Computed values

Compound, Symmetry, System, Functional, Remark, Result, observed
CsCaSbCl6, P312, -, HSE06, -, computed largest E_g near the Fermi energy 4.426 eV; computed highest occupied to lowest unoccupied eigenvalue gap 4.426 eV, -
ordered Sn₀.₂₅Ge₀.₇₅Te, R3m, -, HSE06, -, computed largest E_g near the Fermi energy 0.310 eV; computed highest occupied to lowest unoccupied eigenvalue gap 0.310 eV, -
P₂S₆Zr, P4₂/m, "Pb at the P position, 1/8 substitution", r2SCAN+rVV10, doubtful, computed largest E_g near the Fermi energy 0.676 eV, -
Cd3HgTe4, I-42m, "Bi substituting for Te, 1 in 16", DD-RSH-CAM, doubtful, computed largest E_g near the Fermi energy 0.502 eV; net magnetic moment of the simulation cell (spin only) 1 Bohr magnetons, "Cd0.75Hg0.25Te (alloy, F-43m): optical gap = 1.15 eV (film, electrodeposited as x = 0.72, annealed at 300 C with Hg loss, optical absorption)"
Sc4C3, I-43d, "Br substituting for C, 1 in 12", DD-PBE0, "doubtful: the moment doesn't fit the electron count, so bands are partly filled on this k-mesh", computed largest E_g near the Fermi energy 0.278 eV; computed highest occupied to lowest unoccupied eigenvalue gap 0.000 eV; net magnetic moment of the simulation cell (spin only) 1.5 Bohr magnetons; maximum local spin moment 0.131 Bohr magnetons, -
ordered AlAs₀.₂Sb₀.₈, Imm2, "neutral Sb monovacancy (site 1 of 2), 50 atoms/cell", HISS, doubtful, computed largest E_g near the Fermi energy 0.561 eV, -
AsIn₆P₂Sb₃, Pm, "Bi at the Sb position (site 3 of 3), 1/6 substitution", B3LYP, -, computed largest E_g near the Fermi energy 0.320 eV; computed highest occupied to lowest unoccupied eigenvalue gap 0.320 eV, -
Ca2LaTaN4, Pmn21, "neutral N vacancy (site 2 of 3), 32-atom cell", PBEsol, -, computed largest E_g near the Fermi energy 0.857 eV; computed highest occupied to lowest unoccupied eigenvalue gap 0.000 eV, -
Al₂GaInP₄, I4̄, "neutral P monovacancy, 32 atoms/cell", r2SCAN, -, computed largest E_g near the Fermi energy 0.754 eV; computed highest occupied to lowest unoccupied eigenvalue gap 0.000 eV, -
AlB₄N₅, I4̄, "neutral Al antisite on the B site, 30 atoms/cell", HSE06, -, computed largest E_g near the Fermi energy 5.085 eV; computed highest occupied to lowest unoccupied eigenvalue gap 5.085 eV, -
CdMgO₄Zn₂, Cmmm, "F at the O position (next to 2 Cd, 2 Mg and 2 Zn), 1/16 substitution", r2SCAN+D4, -, computed largest E_g near the Fermi energy 1.353 eV; computed highest occupied to lowest unoccupied eigenvalue gap 0.000 eV, -
Be2Cd2Zn3S7, Cm, "neutral S vacancy (next to 1 Be, 1 Cd and 2 Zn), 42-atom cell", PBEsol, -, computed largest E_g near the Fermi energy 2.151 eV; computed highest occupied to lowest unoccupied eigenvalue gap 2.151 eV, -
CuO₆Ta₂, Immm, "Al at the Cu position (site 2 of 2), 1/4 substitution", LC-ωPBE, doubtful, computed largest E_g near the Fermi energy 4.917 eV, undoped CuO6Ta2 (phase not stated): band gap = 2.4 eV
Ga₂GeNa₂Se₆, Fdd2, -, DD-RSH-CAM, -, computed largest E_g near the Fermi energy 3.474 eV; computed highest occupied to lowest unoccupied eigenvalue gap 3.474 eV, -
hexagonal CdS, -, "Ge at the Cd position, 1/18 substitution", HSEsol, -, computed largest E_g near the Fermi energy 1.421 eV; computed highest occupied to lowest unoccupied eigenvalue gap 1.421 eV, "undoped CdS (hexagonal, P63mc): band gap = 2.42 eV"
2H-CuO₂Sc, -, -, SCAN, -, computed largest E_g near the Fermi energy 2.612 eV; computed highest occupied to lowest unoccupied eigenvalue gap 2.612 eV, CuO2Sc (phase not stated): band gap = 3.5 eV
zinc blende HgSe, -, "Pb at the Hg position, 1/16 substitution", HISS+SOC, -, computed largest E_g near the Fermi energy 0.593 eV; computed highest occupied to lowest unoccupied eigenvalue gap 0.593 eV, undoped HgSe (F-43m): band gap = 0.0 eV (zero-gap material)
O₄SiZn₂, I4̄2d, "C at the Si position, 1/8 substitution", HSE06, -, computed largest E_g near the Fermi energy 4.566 eV; computed highest occupied to lowest unoccupied eigenvalue gap 4.566 eV, "undoped O4SiZn2 (willemite, R-3): band gap = 5.4 eV"
stannite Cu₂SiTe₄Zn, I4̄2m, "Sb at the Cu position, 1/8 substitution", HSE06, -, computed largest E_g near the Fermi energy 0.441 eV; computed highest occupied to lowest unoccupied eigenvalue gap 0.000 eV, "undoped Cu2SiTe4Zn (tetragonal, I-42m): band gap = 1.47 eV"
Li2O, P42/mnm, "S substituting for O, 1 in 8", HSE06, -, computed largest E_g near the Fermi energy 4.265 eV; computed highest occupied to lowest unoccupied eigenvalue gap 4.265 eV, undoped Li2O (Fm-3m): band gap = 8.0 eV
Ga₂MgO₆Sn, P3̄m1, "neutral Mg antisite on the Ga site, 40 atoms/cell", PBEsol, -, computed largest E_g near the Fermi energy 0.881 eV; computed highest occupied to lowest unoccupied eigenvalue gap 0.000 eV, -
zinc blende BP, -, "Mn at the B position, 1/27 substitution", PBEsol, -, computed largest E_g near the Fermi energy 0.402 eV; computed highest occupied to lowest unoccupied eigenvalue gap 0.402 eV, "undoped BP (zincblende, F-43m): band gap = 2.1 eV (300 K)"
Cd₃PbSe₂Te₂, Cm, "Bi at the Te position (next to 4 Cd), 1/8 substitution", rev-vdW-DF2, -, computed largest E_g near the Fermi energy 0.520 eV; computed highest occupied to lowest unoccupied eigenvalue gap 0.000 eV, -
α-quartz GeO₂, P3₁21, "Ni at the Ge position, 1/9 substitution", r2SCAN, -, computed largest E_g near the Fermi energy 1.458 eV; computed highest occupied to lowest unoccupied eigenvalue gap 0.518 eV, "undoped GeO2 (hexagonal, quartz type, P3121): band gap = 6.6 eV"
Al₄AsGaP₄, I4̄, "Te at the P position, 1/16 substitution", HSE06, -, computed largest E_g near the Fermi energy 2.072 eV; computed highest occupied to lowest unoccupied eigenvalue gap 0.000 eV, -
Ge₄Se₃SnTe₂, P1, -, HSE06, -, computed largest E_g near the Fermi energy 0.466 eV; computed highest occupied to lowest unoccupied eigenvalue gap 0.466 eV, -
Na2BeGeAs2, P3m1, "neutral Ge-on-As antisite (next to 3 Ge), 54-atom cell", r2SCAN, -, computed largest E_g near the Fermi energy 0.973 eV; computed highest occupied to lowest unoccupied eigenvalue gap 0.000 eV, -
Mo₄SSe₆Te, P3m1, "Cl at the Se position (site 2 of 6), 1/24 substitution", MVS, -, computed largest E_g near the Fermi energy 0.502 eV; computed highest occupied to lowest unoccupied eigenvalue gap 0.000 eV, -
In2Al2P3As, Fmm2, "Sn substituting for As, 1 in 4", r2SCAN+rVV10, -, computed largest E_g near the Fermi energy 0.643 eV; computed highest occupied to lowest unoccupied eigenvalue gap 0.000 eV, -
AgCr₃O₈, P1̄, "neutral Cr monovacancy (6-fold site), 36 atoms/cell", HSE06, -, computed largest E_g near the Fermi energy 1.369 eV; computed highest occupied to lowest unoccupied eigenvalue gap 0.799 eV; net magnetic moment of the simulation cell (spin only) 3 Bohr magnetons; maximum local spin moment 2.410 Bohr magnetons, -
CdGa₂O₄, P4̄2m, "Si at the Ga position, 1/8 substitution", r2SCAN+D3(BJ), -, computed largest E_g near the Fermi energy 2.030 eV; computed highest occupied to lowest unoccupied eigenvalue gap 0.000 eV, "undoped CdGa2O4 (Fd-3m): band gap = 3.5 eV (powder, diffuse reflectance)"
BeHgTe₄Zn₂, I4̄, "neutral interstitial Cu, 32 atoms/cell", r2SCAN+D4, -, computed largest E_g near the Fermi energy 1.044 eV; computed highest occupied to lowest unoccupied eigenvalue gap 0.000 eV, -